{"formula": "LiScRhPt", "sg": "F-43m", "case": "on the lattice of MgScRhPt", "xc": "PBEsol", "elastic constant C44 [GPa]": 48.89, "Poisson's ratio (Hill average)": 0.333, "longitudinal speed of sound in a polycrystal [km/s]": 3.918, "transverse speed of sound in a polycrystal [km/s]": 1.959, "elastic Debye temperature [K]": 261.0}
{"formula": "Al2TaNbO8", "sg": "Cm", "case": "-1% biaxial strain in the (100) plane", "xc": "r2SCAN", "lattice constant a [Å]": 12.22, "lattice constant b [Å]": 3.735, "lattice constant c [Å]": 6.407, "density [g/cm³]": 5.423, "mean distance to the nearest neighbour [Å]": 1.855, "shortest distance from Nb to its first shell of neighbours [Å]": 1.789}
{"formula": "Sc4SiGeTe2", "sg": "P2/m", "xc": "HSE06", "remark": "doubtful: it includes the strain energy of another functional's geometry", "formation energy [eV/atom]": -1.14}
{"formula": "pyrite-type PtO2", "case": "-1.2% biaxial strain in the (111) plane", "xc": "MACE-MPA-0 (machine-learned potential)", "energy relative to the unstrained cell [meV/atom]": 3.740, "mean in-plane stress, positive in tension [GPa]": -4.894}
{"formula": "RbVBr3", "sg": "P63/mmc", "case": "-1.5% uniaxial strain along [1-100]", "expt.": "unstrained RbVBr3 (P63/mmc): ordered moment = 1.53 μB (for V, neutron diffraction)", "xc": "PBEsol", "largest spin moment on one atom [μB]": 2.589, "energy relative to the unstrained cell [meV/atom]": 0.608, "uniaxial stress, positive in tension [GPa]": -0.412}
{"formula": "YSb2", "sg": "P4/nmm", "xc": "PBEsol", "volume [Å³/atom]": 26.7}
{"formula": "NbOs3", "sg": "Pm-3m", "xc": "PBEsol", "remark": "doubtful", "elastic constant C11 [GPa]": 541.1}
{"formula": "Ti4AlC2Se", "sg": "P-6m2", "xc": "r2SCAN+rVV10", "remark": "doubtful: it includes the strain energy of another functional's geometry", "formation energy [eV/atom]": -1.01}
{"formula": "CrNb2CN2", "sg": "I4/mmm", "xc": "HISS", "computed band gap [eV]": 0.00}
{"formula": "LaTa2Si2C", "sg": "P4/mmm", "xc": "r2SCAN", "density of states within about 0.2 eV of the Fermi level [states/eV per atom]": 0.523}
{"formula": "NaCuZrO3", "sg": "Cmcm", "xc": "r2SCAN", "hole mass (harmonic mean over directions) [m_e]": 1.932}
{"formula": "Zr2Co3NiSi4", "sg": "C222", "xc": "WC", "density of states within about 0.2 eV of the Fermi level [states/eV per atom]": 0.634}
{"formula": "CsRbBr2I4", "sg": "R-3m", "xc": "HSE06", "density [g/cm³]": 3.944, "mean distance to the nearest neighbour [Å]": 3.026, "lattice constant a [Å]": 6.974, "lattice constant c [Å]": 26.57, "mean distance from the I site to its first shell of neighbours [Å]": 2.737}
{"formula": "C8H10ClN3O", "sg": "P-1", "case": "at 1.5 GPa", "xc": "DD-RSH-CAM", "computed band gap [eV]": 5.05}
{"formula": "AgAu", "sg": "R-3m", "xc": "MS-B86bl", "volume [Å³/atom]": 17.1}
{"formula": "TiSn3S8", "sg": "R-3m", "xc": "r2SCAN", "lattice constant a [Å]": 7.371, "lattice constant c [Å]": 17.49, "density [g/cm³]": 3.998, "mean distance to the nearest neighbour [Å]": 2.511, "shortest distance from Ti to its first shell of neighbours [Å]": 2.470, "longest distance from Ti to its first shell of neighbours [Å]": 2.470}
{"formula": "B2 RhAl", "case": "+0.75% biaxial strain in the (001) plane", "xc": "HSE06", "density of states within about 0.2 eV of the Fermi level [states/eV per atom]": 0.174, "mean Fermi velocity [10⁵ m/s]": 8.239}
{"formula": "Re2Sn3Te10", "sg": "P-3m1", "xc": "r2SCAN+rVV10", "volume [Å³/atom]": 29.2}
{"formula": "TiN", "sg": "P-6m2", "expt.": "TiN (Fm-3m): formation enthalpy = -80 kcal/mol (298 K)", "xc": "PBEsol", "formation energy [eV/atom]": -1.60}
{"formula": "AgLi2AcBi2", "sg": "P-3m1", "xc": "TASK", "computed band gap [eV]": 0.83}
{"formula": "Nb2FeIr2CoAl2", "sg": "P-4m2", "xc": "PBEsol", "formation energy [eV/atom]": -0.52}
{"formula": "Au2MnSiS3Te", "sg": "Cm", "xc": "r2SCAN", "computed band gap [eV]": 0.41}
{"formula": "Ti6GaN", "sg": "R-3", "xc": "MACE-MPA-0 (machine-learned potential)", "volume [Å³/atom]": 15.2}
{"formula": "Ba7Sc3N2", "sg": "I4/mmm", "xc": "PBEsol", "formation energy [eV/atom]": 0.16}
{"formula": "Fe3AlN4", "sg": "R3m", "xc": "PBEsol", "lattice constant a [Å]": 3.009, "lattice constant c [Å]": 29.17, "density [g/cm³]": 5.457, "mean distance to the nearest neighbour [Å]": 1.811, "shortest distance from Al to its first shell of neighbours [Å]": 1.828, "longest distance from Al to its first shell of neighbours [Å]": 1.940}
{"formula": "Sr2HfZrF12", "sg": "C222", "xc": "HSE06", "formation energy [eV/atom]": -4.05}
{"formula": "Hf6MnAsP", "sg": "P-6", "case": "spins ferromagnetic", "xc": "r2SCAN", "remark": "doubtful", "net magnetic moment [μB/atom]": 0.22}
{"formula": "Ge2SnSiO8", "sg": "Pmmm", "case": "+2% uniaxial strain along [001]", "xc": "evGW0@PBEsol", "computed band gap [eV]": 3.91}
{"formula": "In2Ga3P3Sb2", "sg": "R3m", "xc": "PBEsol", "formation energy [eV/atom]": -0.14}
{"formula": "Sr2CdAuZn4", "sg": "Pm", "xc": "PET-MAD-S 1.6 (machine-learned potential)", "remark": "without LO-TO splitting", "highest zone-center phonon frequency [cm-1]": 177}
{"formula": "Sc4PtNi2Al", "sg": "R-3m", "case": "-0.5% biaxial strain in the (0001) plane", "xc": "PET-OMAD-S (machine-learned potential)", "energy relative to the unstrained cell [meV/atom]": 0.518, "mean in-plane stress, positive in tension [GPa]": -0.993}
{"formula": "double perovskite Ca3WO6", "case": "at 1.5 GPa", "expt.": "Ca3WO6 (P21/c) at ambient pressure: volume = 12.91 Å³/atom (diffraction)", "xc": "PBEsol", "volume [Å³/atom]": 12.6}